Simulation summary

formula, space group, system, functional, remark, result, expt.
Cr2Tl, I4/mmm, -, HSE06 hybrid DFT, -, bulk modulus 171 GPa, -
Pt2Si, I4/mmm, +2% uniaxial strain along [001], r2SCAN meta-GGA, -, "resistivity times mean free path, ρλ (in the basal plane) 16.78 10⁻¹⁶ Ω m²; resistivity times mean free path, ρλ (along c) 6.566 10⁻¹⁶ Ω m²; energy relative to the unstrained cell 3.603 meV/atom; uniaxial stress, positive in tension 3.765 GPa", -
Pb2Cl5F, I4mm, -, vdW-DF, doubtful: it relaxed to a cell whose proportions differ from the given one's by over 8%, energy of formation -1.2 eV/atom, -
Ba2PbV6O18, C222, -, HSE06 hybrid DFT, -, calculated band gap 4.5 eV, -
V4AuSiC2, P-6m2, -, r²SCAN+SOC, -, density of states within about 0.2 eV of the Fermi level 0.642 states/eV per atom, -
Rb4I3BrF4, Amm2, "+1.5% uniaxial strain along [001], other dimensions held", MACE-MPA-0+D3(BJ) (machine-learned potential), -, "energy relative to the unstrained cell 1.123 meV/atom; uniaxial stress, positive in tension 0.640 GPa", -
gamma′-TiNi3, -, -, EAM (force field), -, bulk modulus 141 GPa, -
In4Ga3Sb2As5, R3m, -, PET-OMAD-S (machine-learned potential), without LO-TO splitting, top optical phonon 246 cm-1, -
Mg2SnGeO6, R3, -, optPBE-vdW, -, transverse speed of sound in a polycrystal 4.053 km/s; elastic Debye temperature 606.1 K, -
ZrWSe3Te, P3m1, at 4 GPa, rVV10, -, density of states within about 0.2 eV of the Fermi level 0.568 states/eV per atom, -
EuSrSb2As2, Pm, -, DFT (PBEsol), -, volume 26 Å³/atom, -
K2AgAuH6, I4/mmm, -, HSE06 hybrid DFT, -, calculated band gap 2.6 eV, -
ZrSnSe3Te, P3m1, at the lattice parameters of ZrPtSe3Te, OFR2, -, density of states within about 0.2 eV of the Fermi level 0.215 states/eV per atom, -
KLiTa2O6, Fm-3m, -, DFT (PBEsol), doubtful: the cell and its end members may not have kept one structure, energy of mixing from KTaO3 and LiTaO3 in the Pm-3m structure 3.352 meV/atom, -
cubic double perovskite Sr2MnWO6, -, -, r2SCAN meta-GGA, -, highest zone-centre vibration of the computed cell 850.8 cm⁻¹; largest spin moment on one atom 4.271 μB, "Sr2MnWO6 (P21/c): ordered moment 4.54 μB (for Mn, 2.4 K, neutron powder diffraction)"
La4Ga2Pb3Ge3, C2, -, r2SCAN meta-GGA, -, volume 28 Å³/atom, -
Cs2Mg2Si2O7, P-31m, -, DFT (PBEsol), -, elastic constant C33 253.3 GPa; elastic constant C44 50.49 GPa; Poisson's ratio (Hill average) 0.277; longitudinal speed of sound in a polycrystal 6.207 km/s; transverse speed of sound in a polycrystal 3.450 km/s; elastic Debye temperature 489.1 K, -
CuZrGe, I4/mmm, at the lattice parameters of CuTiGe, r2SCAN meta-GGA, -, mean distance to the nearest neighbour 2.509 Å; mean distance from the Zr site to its 9 nearest neighbours 2.756 Å, -
LaRh2PtB, P4/mmm, at the lattice parameters of YRh2PtB, r2SCAN meta-GGA, -, lowest optical phonon at the zone centre (negative if imaginary) 68.79 cm⁻¹, -
AlNbO4, F-43m, -, DFT-LDA, -, volume 23 Å³/atom, -
Ga6PAs4Sb, Pmm2, -, OFR2, -, energy of formation -0.3 eV/atom, -
Ag2SnGeBr6, R3, -, DFT (PBEsol), -, shear modulus (Hill average) 3.45 GPa; Young's modulus (Hill average) 9.69 GPa; elastic constant C11 18.82 GPa; elastic constant C12 14.41 GPa; elastic constant C13 15.89 GPa, -
WO2 (tungsten dioxide), I4/mmm, -, DFT-LDA, -, volume 10 Å³/atom, WO2 (P21/c): volume 11.09 Å³/atom (diffraction)
W5Ag, Cmmm, "(001) biaxial strain, ε = +2%", DFT (PBEsol), -, volume 16 Å³/atom, -
face-centered cubic palladium, -, "(111) biaxial strain, ε = -1.5%", PET-MAD-S 1.6 (machine-learned potential), -, volume 15 Å³/atom, unstrained Pd (Fm-3m): volume 14.71 Å³/atom (diffraction)
HfZrO4 (HZO), P-4m2, [001]–[110] shear strain: +3%, DFT (PBEsol), -, energy relative to the unstrained cell 0.925 meV/atom; shear stress 0.912 GPa, -
In2GaAlAs4, P-4m2, at the lattice parameters of In2GaAlSb4, DFT (PBEsol), without LO-TO splitting, top optical phonon 279 cm-1, -
SrYAgSSe2, Cmcm, at the lattice parameters of BaYAgSSe2, HSE06 hybrid DFT, -, calculated smallest direct gap 2.727 eV, -
Sc2RhZn, P4/mmm, -, DFT (PBEsol), -, "elastic constant C33 137.7 GPa; elastic constant C44 59.02 GPa; Drude plasma energy (along c) 4.968 eV; resistivity times mean free path, ρλ (mean over directions) 10.68 10⁻¹⁶ Ω m²; resistivity times mean free path, ρλ (in the basal plane) 10.43 10⁻¹⁶ Ω m²; resistivity times mean free path, ρλ (along c) 11.22 10⁻¹⁶ Ω m²", -
NiPtAs2, P-3m1, -, r2SCAN meta-GGA, -, energy of formation -0.3 eV/atom, -
NbWMo2, Imm2, -, PET-OMAD-S (machine-learned potential), -, shear modulus (Hill average) 88.44 GPa; Young's modulus (Hill average) 236.6 GPa; Poisson's ratio (Hill average) 0.338; longitudinal speed of sound in a polycrystal 5.433 km/s; transverse speed of sound in a polycrystal 2.689 km/s; elastic Debye temperature 357.3 K, -
Sr3Al2O6 (tristrontium aluminate), I4/mmm, -, PET-OMAD-S+D3(BJ) (machine-learned potential), without LO-TO splitting, top optical phonon 726 cm-1, -